DFT results

| compound | space group | case | experiment | method | remark | volume per atom [Å3/atom] |
|---|---|---|---|---|---|---|
| CaMg2Cu2 | I4/mmm, #139 | - | - | r2SCAN | - | 20.4 |
| Nb5Zn | Cmmm, #65 | - | - | PBEsol | - | 16.9 |
| CdSe | P3_121, #152 | - | CdSe (P63mc): volume 28.05 Å³/atom (diffraction) | AM05 | - | 25.3 |
| Re4S4Te3Se | R3m | +0.5% biaxial strain in the (0001) plane | - | PET-OMat-S (machine-learned potential) | - | 21.3 |
| MgGa2HfO6 | R3, #146 | - | - | r2SCAN | - | 10.5 |
| Li2ZrCl6 | R-3, #148 | - | - | HSE06+D3 | - | 23.3 |
| MgPb3SnSe5 | R3m, #160 | - | - | r2SCAN | - | 27.3 |
| In4AlGaN6 | Pm, #6 | +2% uniaxial strain along [100] | - | r2SCAN | - | 14.0 |
| 3R-NbS2 | R3m | - | - | rVV10 | - | 20.0 |
| CaNi2P4 | I4/mmm, #139 | - | - | r2SCAN | - | 16.3 |
| ZnIn2ZrN4 | I-4, #82 | - | - | PBEsol | - | 14.4 |
| HfSnPtSe5S | P1, #1 | - | - | rVV10 | - | 25.3 |
| Mn3N | P6_322, #182 | - | - | optB86b-vdW | not the ground state | 9.6 |
| LuOsH6 | R-3m, #166 | - | - | LDA | - | 7.5 |
| TiNbPtAl5 | Pmm2, #25 | - | - | r²SCAN+rVV10 | - | 15.5 |
| SrMgPtGe2 | I-4m2, #119 | - | - | PET-OMat-S (machine-learned potential) | - | 21.0 |
| Lu2Sn | P63/mmc | - | - | HSE06 | - | 26.0 |
| Mg3Al2O6 | R3m, #160 | - | - | PBEsol | - | 10.5 |
| Mg4CuAg | P4/mmm, #123 | - | - | N12 | - | 18.1 |
| NaLaHf2O6 | R3, #146 | - | - | SevenNet-l3i5 (machine-learned potential) | - | 13.5 |
| SiS2 | P6_322, #182 | - | SiS2 (I-42d): volume 21.34 Å³/atom (diffraction) | HSE06 | - | 28.0 |
| CaMgZn2In | I-4m2 | - | - | LDA | doubtful: it relaxed to a cell whose proportions differ from the given one's by over 8% | 20.8 |
| CuF3 | C2/m | -2.4% biaxial strain in the (001) plane | - | PET-OMat-S+D3(BJ) (machine-learned potential) | - | 12.2 |
| GaAlSb2 | Pmn21 | - | - | r2SCAN | - | 29.2 |
| CuAu-ordered Ga2AsP | - | 1 + 1 superlattice | - | PBEsol | - | 21.3 |
| TaRuNiAl | F-43m, #216 | - | - | LDA | - | 13.6 |
| Mg2HgZn5Se8 | P3m1, #156 | +1.5% uniaxial strain along [11-20] | - | HSE06 | - | 24.8 |
| cristobalite-type BAsO4 | I-4, #82 | -1.2% biaxial strain in the (110) plane | unstrained BAsO4 (I-4): volume 11.26 Å³/atom (diffraction) | r2SCAN | - | 11.3 |
| K3PS4 | I-43m | - | K3PS4 (Pnma): volume 26.93 Å³/atom (diffraction) | AM05 | - | 28.2 |
| Mg6Ir2Rh | P-3m1, #164 | - | - | HSEsol | - | 16.0 |
| PbB2SnO6 | R-3, #148 | - | - | r2SCAN | - | 12.1 |
| LaPtSi | Fdd2, #43 | - | - | r2SCAN | - | 22.2 |